Computed values

We ran r²SCAN on ZrSiO4 (I41/amd) (biaxial ε∥ = +2%, (110) plane) and found that its volume is 11.1 Å^3/atom. Measurements on unstrained ZrSiO4 (I41/amd) find a volume of 10.93 Å³/atom (diffraction).